First-principles data

When Sc2GaSi [#38] is calculated with r2SCAN, the volume per atom is 19.0 Å^3/atom. When ordered AgInTe1.5Se0.5 [#5] (temperature: 300) is calculated with Boltzmann equation in the hybrid HSE06, the orientationally averaged κph at T = 300 K from the BTE with HSE06 force constants is 1.63 W m-1 K-1, the phonon thermal conductivity κph in the direction where it is lowest, from the Boltzmann equation with HSE06 at 300 K is 1.60 W m-1 K-1, the highest-to-lowest directional ratio of lattice thermal conductivity κl at 300 K obtained by solving the BTE with HSE06 is 1.06, the average fractional linewidth Γ/ω at T = 300 K from the HSE06 phonon BTE is 4.52 % and the ratio of coherences' conductivity κC to total lattice thermal conductivity at 300 K (Boltzmann equation, HSE06) is 4.80 %. When the ZnGa4Sb4Te(101) surface [#1] is calculated with r2SCAN+rVV10, the surface formation energy is 0.70 J m⁻². We ran HSE06 on ScInSe2 [R-3m] (carriers: both) and found that its HSE06 minimum direct VB1–VB2 splitting near the VBM is 1.58 eV, its e–h direction contrast at the HSE06 level is 2.9 and its heavier-carrier mean m* from HSE06 is 0.88 m0. We ran r2SCAN on the (0001) surface of NaSc2AsS2 [R-3m] and found that its surface formation energy is 0.68 J m⁻². We ran r2SCAN on thiogallate-type cadmium thioaluminate and found that its volume per atom is 22.7 Å^3/atom. Experimentally, it has a volume of 22.82 Å³/atom (diffraction). When Ba2CaLa2Ce3O12 [Amm2] is calculated with r2SCAN, the calculated energy gap is 2.33 eV. When GaRh3S6 [#4] (wavelength: 248) is calculated with HSE06, the HSE06 refractive index at 248 nm is 2.32 and the optical birefringence at a wavelength of 248 nm based on the HSE06 electronic structure is 0.199. When Mo2O3F [P21] is calculated with r2SCAN, the volumetric mass density is 6.18 g/cc, the formation energy with respect to competing phases is 57 meV atom⁻¹ and the atomization energy per atom is 5.55 eV atom⁻¹. When Zn4In2As3I5 [Amm2] is calculated with r2SCAN+rVV10, the heat of formation is -0.49 eV atom⁻¹. We ran HSE06 with spin-orbit coupling where it matters, averaged at 300 K, over all directions on Li6Mg2SnS6 [#148] and found that its HSE06 mean hole effective mass mh* is 1.56 m0. We ran r2SCAN on α-ferric oxide and found that its modulus of rigidity (G) is 87 GPa and its modulus of elasticity in tension is 230 GPa. Experiment gives it a shear modulus of 92.8 GPa (hematite, 298 K) and a Young's modulus of 200 GPa (hematite, approximate). When NaInSb2 [#29] is calculated with r2SCAN+rVV10, the volume per atom is 31.6 Å^3/atom. When W5MoTe12 [#189] (temperature: 300) is calculated with r2SCAN+rVV10, the κL along c at 300 K (r2SCAN-BTE) is 2.12 W m-1 K-1. We ran r2SCAN on the calcite lutetium borate(10-14) surface and found that its IP is 6.52 eV. We ran r2SCAN on Hf2Se [P63/mmc] and found that its modulus of rigidity (G) is 74 GPa and its modulus of elasticity in tension is 185 GPa.